Calculated properties

AsCl3 in R-3 by HSE06+D3 (remark: without LO-TO splitting) -> highest optical phonon frequency at Γ 413 cm-1
trigonal Se in P3121, uniaxial strain ∥ [11-20]: +3% by r2SCAN+D3(BJ) -> volume per atom 27.3 A^3/atom [measured: unstrained Se (P3121): volume = 26.10 Å³/atom (diffraction)]
CIN in P4/nmm, on the lattice of CBrN by rVV10 -> orientationally averaged effective hole mass (harmonic average) 1.065 m0
Zr5Ni2Pt in P-4m2 by GAM -> volume per atom 18.8 A^3/atom
C4H8I4Sn in P-421c, +0.5% isotropic strain within the (110) plane by HSE06+D3 -> calculated band gap 4.23 eV
InGa2S3 (indium gallium sulfide) in C2/m by rev-vdW-DF2 -> formation energy from the elements -0.64 eV/atom
ordered Ba0.5Sr0.5Sc2O4 in P-31m by PBEsol -> conduction-band effective mass 0.45 m0
Zr4TaN4 (zirconium tantalum nitride) in I4/m by LAK -> DOS near EF (about ±0.2 eV) 0.273 states/eV per atom
Mg2AlSi2 (magnesium aluminum silicide) in Immm, uniaxial strain ∥ [010]: -0.8% by optB88-vdW -> calculated band gap 0.00 eV
CsInSe2 in C2/c by rSCAN (remark: doubtful: it includes the strain energy of another functional's geometry) -> formation energy from the elements -1.09 eV/atom
Li3VO4 (lithium vanadium oxide) in P2/c, constrained to the Li3NbO4 lattice by SOGGA11 -> orientationally averaged effective hole mass (harmonic average) 1.929 m0
intermetallic Mn2Fe4CoNi5 in Pmm2, uniaxial strain ∥ [010]: -0.5% by PBEsol -> maximum first-shell bond length around cobalt 2.487 angstrom, average Poisson strain 0.165 %